First-principles data

Formula; Space group; Case; expt.; Functional; Remark; Result
Hf2SnSe6; P-3m1; -; -; vdW-DF; -; ΔEf -1.05 eV per atom
GeSb₂STe₃; -; isolated sheet, -0.8% uniaxial strain along a shortest lattice vector; -; r2SCAN; doubtful; E_vac − E_CBM 4.01 eV
TiHfSr₂O₆; P4/mmm; -1.6% biaxial strain in the (001) plane; -; PBEsol; -; "lattice parameter along the a axis 5.550 Å; cell parameter along the c axis 4.052 Å; crystal density 6.620 g cm⁻³; mean NN distance 2.116 Å; min. Ti–1NN distance 1.908 Å; longest Ti bond length in the first coordination shell 2.026 Å"
V₂BiYO₈; I-4m2; -; -; CHGNet 0.3.0 (machine-learned potential); -; cell volume per atom 14.4 A^3/atom
CuPt-ordered GaAlAs2; R3m; +3% uniaxial strain along [1-100]; -; PBE; -; lowest optical phonon frequency at Γ (imaginary shown as negative) 64.58 cm-1
Fe3Sn; Fm-3m; -; -; PET-OMat-S (machine-learned potential); -; ΔEf 0.08 eV per atom
HfSSe; P3m1; -0.5% biaxial strain in the (0001) plane; -; PBE+D3(BJ); -; calculated Eg^dir 1.533 eV
TaScO₄; Cmc2₁; -; -; SevenNet-l3i5 (machine-learned potential); without LO-TO splitting; top zone-centre optical mode 957 cm-1
calcium-ferrite-type Co₂CaO₄; -; -; -; HSE06; -; calculated Eg^dir 3.490 eV
W₄S₅Se₃; Pm; Pm order with 25% unlike pairs; -; PET-OMat-S (machine-learned potential); doubtful: it includes the strain energy of another functional's geometry; ΔEf -0.69 eV per atom
PbSiGe₂; Pmm2; +3% uniaxial strain along [100]; -; PBE; -; "lattice parameter along the a axis 4.328 Å; length of lattice vector b 4.240 Å; cell parameter along the c axis 6.019 Å; crystal density 5.722 g cm⁻³; mean NN distance 2.568 Å; min. Pb–1NN distance 2.681 Å"
MoW₃S₄Se₄; P3m1; -; -; PBE+D3(BJ); -; "lattice parameter along the a axis 3.213 Å; cell parameter along the c axis 24.92 Å; crystal density 8.133 g cm⁻³; mean NN distance 2.460 Å; min. W–1NN distance 2.412 Å; longest W bond length in the first coordination shell 2.531 Å"
ScHO₂; Cmc2₁; -; -; PBE0; -; calculated Eg^dir 7.054 eV
Al₃Ga₂Sb₂As₃; Cm; -; -; r2SCAN; doubtful: it includes the strain energy of another functional's geometry; ΔEf -0.42 eV per atom
In₄Se₃S; P3m1; -; -; PBE+D3(BJ); -; bulk modulus K 28 GPa
HfSnS4; P3m1; -; -; PBE0; -; calculated electronic band gap 2.61 eV
TiO2; Fd-3m; -0.75% biaxial strain in the (110) plane; -; GFN1-xTB (tight binding); -; "total energy per atom referenced to zero strain 0.674 meV per atom; mean biaxial stress (tension positive) -0.681 GPa"
PtSnS₂Se₂; P-3m1; -; -; LDA; doubtful: it includes the strain energy of another functional's geometry; ΔEf -0.45 eV per atom
InLiPI; R3m; -; -; PBE; -; hole effective mass (harmonic mean over directions) 0.314 m_0
ScInN2; C2/m; +2.25% shear strain between [100] and [010]; -; PBEsol; -; "total energy per atom referenced to zero strain 1.910 meV per atom; τ 2.281 GPa"
BN; Fmm2; -; BN (hexagonal layered, P63/mmc): smallest direct gap = 6.36 eV (film, 300 K, photocurrent excitation spectroscopy); HSE06; -; calculated Eg^dir 5.911 eV
Ga3AlP4; P3m1; -2% uniaxial strain along [0001]; -; HSE06@PBE; -; calculated electronic band gap 2.14 eV
Sn₃HfS₇Se; Pm; +2% uniaxial strain along [100]; -; r2SCAN+rVV10; -; "total energy per atom referenced to zero strain 3.037 meV per atom; σ (uniaxial, tension positive) 2.159 GPa"
Tl₂Sc₃La₃C₂; P-4m2; -; -; PBEsol; -; ΔEf -0.39 eV per atom